Simulation summary

Within r²SCAN, Hf6AlBSb [#174] is found to have a calculated energy band gap of 0.0 eV.
BiSe2 [#194] was studied in vdW-DF-cx, where its density of states N(E) averaged over approximately EF ± 0.2 eV equals 0.790 states/eV per atom.
chalcopyrite CuAlS2 was studied in PW91, where its mean atomic volume equals 19 A^3/atom. When it is measured, the volume is 18.57 Å³/atom (diffraction).
Within PET-MAD-S 1.6 (machine-learned potential), MgCu3S2Se2 [#156] is found to have a second-order elastic constant C44 of 14.22 GPa, a Poisson's ratio (Voigt–Reuss–Hill average) of 0.390, a longitudinal wave velocity of the polycrystalline aggregate of 4.609 km s⁻¹, a S-wave velocity of the polycrystalline material of 1.954 km s⁻¹ and an elastic-constant Debye temperature TD of 242.7 K.
Within GLLB-SC, gahnite (ZnAl2O4) ((001)-plane biaxial strain: -3%) is found to have an effective mass of electrons of 0.40 m_e.
Within PBE, LaPdInO4 [#107] (P = 8 GPa) is found to have a volumetric change of -5.520 %.
Mg2GeSiN4 [#7] ([100] axis strained uniaxially by -0.8%) was studied in PBEsol, where its directional harmonic mean hole mass ⟨1/mh*⟩⁻¹ equals 1.496 m_e, its strain-induced change in total energy equals 0.590 meV/atom and its tension-positive uniaxial stress equals -1.986 GPa.
CdZn3S4 [#156] was studied in PBEsol, where its mean atomic volume equals 21 A^3/atom.